crystal, space group, observed, theory, formation energy [eV/atom]
potassium magnesium oxide (K6MgO4), #186, -, r2SCAN, -1.51
C9H17NO4, #4, -, r²SCAN+rVV10, -0.37
rhodium iridium oxide (RhIrO4), #65, -, r2SCAN, -0.98
potassium chromium tin sulfide (KCrSnS4), #6, -, r2SCAN, -1.00
iron hafnium telluride (FeHf5Te3), #62, -, r2SCAN, -0.59
Sr-Ca-Zn compound SrCa5Zn6, #65, -, r2SCAN, -0.21
barium neptunium fluoride (Ba2NpF8), #12, -, r2SCAN, -4.14
RhSbBr6, #5, -, r²SCAN+rVV10, -0.57
AlHI, #2, -, r²SCAN+rVV10, -0.29
Rb-Pb-Bi compound Rb2PbBi2, #12, -, r²SCAN+rVV10, -0.40
VTeS, #12, -, r²SCAN+rVV10, -0.80
calcium nitride (CaN2), #15, -, r2SCAN, -0.65
zirconium nickel antimonide (ZrNi4Sb), #216, -, r2SCAN, -0.33
AgAu12In6, P-1, -, r2SCAN, -0.14
Bi2FeHfO6, P21/c, -, r²SCAN+U, -2.10
AmCrSrBaO6, #15, -, r²SCAN+U, -2.88
calcium copper oxide (Ca4Cu5O10), #67, -, r2SCAN, -1.82
RbNaBr2, R-3m, -, r²SCAN+rVV10, -1.86
C16H16CdO10S, C2, -, r²SCAN+rVV10, -0.50
Sc-In-Al compound Sc4In3Al, #123, -, r2SCAN, -0.53
MnTiSe4, C2/m, -, r²SCAN+rVV10, -0.97
Y-Pt-Ga compound Y2Pt9Ga, #123, -, r2SCAN, -0.85
Zr-Au compound ZrAu5, #189, -, r2SCAN, -0.33
Rb2UF6, Immm, -, r²SCAN+U, -3.65
Mg6NiIn3, Pnnm, -, r2SCAN, -0.05
WNi5Zn4, P4/mmm, -, r2SCAN, -0.19
Y-Pd-Sn compound YPdSn3, #107, -, r2SCAN, -0.40
chromium cobalt gallium carbide (CrCoGaC), #164, -, r2SCAN, 0.01
La-Pb compound La4Pb3, #220, "formation enthalpy -489 kJ/mol, or -0.724 eV per atom (give or take 0.022, at 300 K, by direct isoperibol calorimetry)", r2SCAN, -0.85
erbium actinium neptunium oxide (ErAcNpO6), #163, -, r2SCAN, -3.54
LuBr2Cl, #12, -, r²SCAN+rVV10, -2.24
rubidium potassium rhodium chloride (Rb2KRhCl6), #164, -, r²SCAN+rVV10, -1.76